Experiment gives CuSiO3 (R-3) a volume of 15.50 Å³/atom (diffraction). According to HSE06+D3(BJ), CuSiO3 (Pmma) (remark: not the ground state) has a volume of 11.2 Å³ per atom. At the r²SCAN level, MgCdPtO4 (Imma) shows a hole mass (harmonic mean over directions) of 1.920 m_e and a highest zone-centre vibration of the computed cell of 645.6 cm⁻¹. According to HSE06, CrFeCoSn (F-43m, no. 216) (remark: doubtful: the result may have an error that comes from the set-up or the analysis) has a lowest optical phonon at the zone centre (negative if imaginary) of -429.0 cm⁻¹. Experiment gives MgGa2Se4 (defect chalcopyrite-like, tetragonal, I-4) a band gap of 2.96 eV (powder, 300 K, UV-Vis-NIR diffuse reflectance). At the HSE06 level, MgGa₂Se₄ (I-42m, no. 121) shows a calculated band gap of 2.20 eV.